| compound | space group | theory | average volume per atom [Å3/atom] | measured |
|---|---|---|---|---|
| Nb2AlMo | P4/mmm | MACE-MPA-0 (machine-learned potential) | 16.9 | - |
| B33 ZrNi | Cmcm | DFT-PBEsol | 16.2 | volume 16.65 Å³/atom (diffraction) |
| Nb₆CN₂ | #162 | DFT (LDA) | 13.4 | - |
| Pd₂Nb | #71 | DFT-PBEsol | 15.3 | - |